Li3As (P63/mmc) by DFT-PBEsol => bulk modulus 36 GPa
cubic ZrN by DFT-PBE => bulk modulus 250 GPa [measured: bulk modulus 248 GPa]
Pb2GeSe3 (P-3m1) by DFT-PBEsol => bulk modulus 57 GPa
ordered Sn0.125Si0.875 (I-42m), in the unit cell of GeSi7 by GFN1-xTB (tight binding) => bulk modulus 100 GPa
tantalum hafnium carbide (TaHfC2) (P-3m1) by PET-OMAD-S (machine-learned potential) => bulk modulus 253 GPa
rock-salt HfN (Fm-3m) by DFT-PBE => bulk modulus 267 GPa [measured: bulk modulus 306 GPa (rock salt)]
ordered Sc0.5In0.5N (R-3m) by SevenNet-0 (machine-learned potential) => bulk modulus 169 GPa
diamond cubic Pb by r²SCAN+rVV10 => bulk modulus 32 GPa [measured: Pb (fcc, Fm-3m): bulk modulus 46 GPa (298 K)]
ordered GeSe0.75S0.25 (Pm-3m) by MACE-MPA-0 (machine-learned potential) => bulk modulus 63 GPa
InAlO3 (R3c) by MACE-MPA-0 (machine-learned potential) => bulk modulus 167 GPa
Ni-Ga-Al compound Ni9GaAl2 (P4/mmm) by SevenNet-l3i5 (machine-learned potential) => bulk modulus 192 GPa
Ir-Co-Ni-Al compound Ir2CoNiAl4 (P4/mmm) by PET-OMat-S (machine-learned potential) => bulk modulus 191 GPa
cesium tantalum chloride (Cs2TaCl6) (Fm-3m) by DFT-PBE => bulk modulus 9 GPa
ordered PbSe0.5Te0.5 (P4/mmm), at p = 1.5 GPa by PET-OMat-S (machine-learned potential) => bulk modulus 49 GPa
α′-InAg3 (Pm-3m) by LAK => bulk modulus 63 GPa
Ba2HfTiO6 (Fm-3m) by DFT-PBE => bulk modulus 161 GPa